Simulation summary

DFT (PBE) run on monoclinic Mn2Fe3Ni5 (space group P2/m) finished: calculated band gap Eg = 0.00 eV
DFT (PBEsol) run on hexagonal Cr3Fe3Ir2 (space group P-6m2) finished: calculated band gap Eg = 0.00 eV
LAK run on orthorhombic LaMnCo (space group Imma) finished: calculated band gap Eg = 0.00 eV
DFT-LDA run on AlCl3 (space group C2/m) finished: calculated band gap Eg = 4.85 eV
DFT (PBE) run on Tl4Ga4S3Se5 (space group P3m1) (remark: doubtful: the gap is so narrow that the bands may be crossed or inverted) finished: calculated band gap Eg = 0.05 eV
DFT (PBEsol) run on In4NAs3 (space group Amm2) finished: calculated band gap Eg = 0.00 eV
PBE+U run on rhombohedral CdNiO2 (space group R-3m), biaxially strained by +1.2% in the (0001) plane finished: calculated band gap Eg = 0.53 eV
DFT (PBE) run on monoclinic Mg5In2 (space group C2/m) finished: calculated band gap Eg = 0.00 eV
HSE06@PBE run on trigonal AgInAsCl (space group P3m1), biaxially strained by +1% in the (0001) plane finished: calculated band gap Eg = 0.99 eV
HSE06@PBE run on trigonal Ga5AlN6 (space group P3m1), biaxially strained by -1.2% in the (10-10) plane finished: calculated band gap Eg = 3.31 eV
DFT (PBEsol) run on AgTlI2 (space group I4/mcm) finished: calculated band gap Eg = 1.23 eV
r2SCAN+D3(BJ) run on trigonal In2Ga2SSe3 (space group P3m1) finished: calculated band gap Eg = 0.77 eV
DFT-LDA run on monoclinic Au3CuSn4 (space group P2/m), [001] axis strained uniaxially by +3% finished: calculated band gap Eg = 0.00 eV
optB88-vdW run on cubic WS3 (space group Pm-3m), biaxially strained by +2.4% in the (111) plane finished: calculated band gap Eg = 0.00 eV
GW (G0W0 from PBE) run on orthorhombic Na2SiO3 (space group Cmc2_1) finished: calculated band gap Eg = 6.76 eV
r2SCAN meta-GGA run on rhombohedral ZrRuN2 (space group R-3m), [11-20] axis strained uniaxially by -1.5% finished: calculated band gap Eg = 0.62 eV
MS2 run on rhombohedral NaBrF2 (space group R-3m), at the lattice parameters of NaIF2 finished: calculated band gap Eg = 3.37 eV
HSEsol run on GaP, atomically thin sheet, at the lattice parameters of InP finished: calculated band gap Eg = 0.00 eV
DFT (PBEsol) run on cubic TaCoW2 (space group F-43m), +3% biaxial (001) strain at constant perpendicular cell length (remark: not the ground state) finished: calculated band gap Eg = 0.00 eV
GLLB-SC run on monoclinic HfCl4 (space group P2/c), [001] axis strained uniaxially by +0.5% finished: calculated band gap Eg = 6.25 eV
DFT (PBE) run on InGaSSe, sheet, -0.75% biaxial strain in its plane finished: calculated band gap Eg = 1.34 eV
PBE0@PBE run on orthorhombic tridymite (SiO2) (space group C222_1), [100] axis strained uniaxially by -1% finished: calculated band gap Eg = 8.12 eV [observed: unstrained SiO2 (quartz, P3121): band gap = 9.0 eV (approximate)]
DFT (PBE) run on monoclinic Cd2SeSO8 (space group Pm), biaxially strained by +1% in the (001) plane finished: calculated band gap Eg = 2.18 eV
GW (G0W0 from PBE) run on trigonal YScAlN3 (space group P3m1) finished: calculated band gap Eg = 0.97 eV
DFT (PBEsol) run on hexagonal TiO2 (space group P6_222) finished: calculated band gap Eg = 3.43 eV [observed: TiO2 (tetragonal): band gap = 3.05 eV]
vdW-DF-C09 run on rhombohedral ScSbSeTe2 (space group R3m) finished: calculated band gap Eg = 0.16 eV
DFT-LDA run on rock salt RbH (space group Fm-3m) finished: calculated band gap Eg = 2.50 eV [observed: band gap = 4.91 eV (powder, optical transmission)]
HSE06@PBE run on GeSiO4 (space group Pmn21), +3% shear strain between [001] and [100] finished: calculated band gap Eg = 4.87 eV
HSE06@PBE run on orthorhombic Tl2NCl (space group Pmn2_1) finished: calculated band gap Eg = 1.35 eV
DFT (PBEsol) run on TiVO4, sheet, +0.75% uniaxial strain in its plane, at right angles to a shortest lattice vector finished: calculated band gap Eg = 0.00 eV
r2SCAN meta-GGA run on H2SO3 (space group P1), on the lattice of H2SeO3 finished: calculated band gap Eg = 5.74 eV
LAK run on ZnCdSn2O6 (space group R3) finished: calculated band gap Eg = 1.94 eV